| formula | symmetry | system | theory | result | measured |
|---|---|---|---|---|---|
| MgZn2Se3 | Cmc21, No. 36 | - | HSE06 | calculated Eg^dir 2.88 eV | - |
| germanium(IV) sulfide (GeS2) | I-4, No. 82 | - | HSE06 | calculated Eg^dir 3.92 eV; mass per unit volume 1.45 g/cm³; E_hull (compound itself excluded from the hull) 18 meV atom⁻¹ | GeS2 (orthorhombic, Fdd2): density = 3.01 g/cm³ (298 K) |
| Si2CO2 | P1, No. 1 | - | r2SCAN+rVV10 | calculated Eg^dir 1.55 eV | - |
| NiAs-type vanadium monotelluride | P63/mmc, No. 194 | - | HSE06 | calculated Eg^dir 1.36 eV; mass per unit volume 6.38 g/cm³; E_hull (compound itself excluded from the hull) -155 meV atom⁻¹ | - |
| RuTa2O7 | Pnma, No. 62 | - | r2SCAN+rVV10 | calculated Eg^dir 0.46 eV | - |
| CuNiGeO4 | Imma, No. 74 | - | r2SCAN+U | calculated Eg^dir 1.06 eV | - |
| molybdenum tribromide (MoBr3) | R-3c, No. 167 | - | HSE06+D3 | calculated Eg^dir 2.34 eV; mass per unit volume 5.56 g/cm³; E_hull (compound itself excluded from the hull) 92 meV atom⁻¹ | MoBr3 (hexagonal, P63/mcm): density = 4.89 g/cm³ (298 K) |
| CaLa2ZrSe6 | P21/c, No. 14 | - | r²SCAN | calculated Eg^dir 1.14 eV | - |
| Cs8In6Si7O26 | Cm, No. 8 | - | r2SCANh | calculated Eg^dir 2.73 eV; mass per unit volume 4.90 g/cm³; E_hull (compound itself excluded from the hull) 69 meV atom⁻¹ | - |
| LiInF4 | P2/c, No. 13 | - | r²SCAN | calculated Eg^dir 5.35 eV | - |
| YbYI5 | R3m, No. 160 | - | r2SCAN+rVV10 | calculated Eg^dir 0.14 eV | - |
| CaMn2N2 | P-3m1, No. 164 | - | HSE06 | calculated Eg^dir 1.37 eV | - |
| ScAlO3 | R-3 | - | HSE06 | calculated Eg^dir 6.47 eV | - |
| B1 lead(II) selenide | - | - | r2SCAN+rVV10 | calculated Eg^dir 0.57 eV | smallest direct gap = 0.29 eV (rocksalt, 300 K, direct) |
| Ag2OF | P21/c, No. 14 | - | r²SCAN | calculated Eg^dir 0.63 eV | - |
| Fe9F31 | P-3m1, No. 164 | - | r2SCAN+U | calculated Eg^dir 3.86 eV | - |
| AlO(NO3) | F-43m, No. 216 | - | HSE06 | calculated Eg^dir 2.58 eV | - |
| SrLaAlTiO6 | F-43m | - | HSE06 | calculated Eg^dir 4.53 eV; calculated SOC-corrected band gap 4.51 eV; mass per unit volume 5.86 g/cm³; E_hull (compound itself excluded from the hull) 14 meV atom⁻¹ | - |
| SiTe3 | P32 | no spin | r2SCAN+rVV10 | calculated Eg^dir 1.26 eV | - |
| Sr3YScAs4 | P4/nmm, No. 129 | - | r²SCAN | calculated Eg^dir 0.49 eV | - |
| Sr2Sc2O5 | Immm | - | r²SCAN | calculated Eg^dir 3.20 eV | - |
| FeSiP3O11 | R-3c, No. 167 | - | r2SCAN+U | calculated Eg^dir 3.26 eV | - |
| Sr6TiRu3TaO18 | R3, No. 146 | - | HSE06 | calculated Eg^dir 1.56 eV | - |
| MgNiZrO4 | P2/c, No. 13 | - | r2SCAN+U | calculated Eg^dir 3.72 eV | - |
| Cd4TeSe3 | R3m | - | HSE06 | calculated Eg^dir 0.91 eV; calculated SOC-corrected band gap 0.62 eV | - |
| NaSrMgBiSe | P4/nmm, No. 129 | - | HSE06 | calculated Eg^dir 1.38 eV | - |
| ScTh2N3Se | R3m | - | HSE06 | calculated Eg^dir 2.63 eV | - |
| Rb2HfIrO6 | Fm-3m, No. 225 | - | HSE06 | calculated Eg^dir 1.01 eV | - |
| Zn2AuInO4 | R3m, No. 160 | - | HSE06 | calculated Eg^dir 2.29 eV; calculated SOC-corrected band gap 0.91 eV | - |
| GaTiSbO6 | P42nm | - | r2SCANh | calculated Eg^dir 3.12 eV; calculated SOC-corrected band gap 3.12 eV; mass per unit volume 5.87 g/cm³; E_hull (compound itself excluded from the hull) 12 meV atom⁻¹ | - |
| barium cerate (BaCeO3) | Pnma, No. 62 | - | HSE06 | calculated Eg^dir 4.18 eV; mass per unit volume 6.39 g/cm³; E_hull (compound itself excluded from the hull) -39 meV atom⁻¹ | band gap = 4.1 eV (optical absorption), density = 6.355 g/cm³ (perovskite type, X-ray cell volume) |
| VB2O4 | Pccn, No. 56 | - | r2SCAN+U | calculated Eg^dir 2.80 eV | - |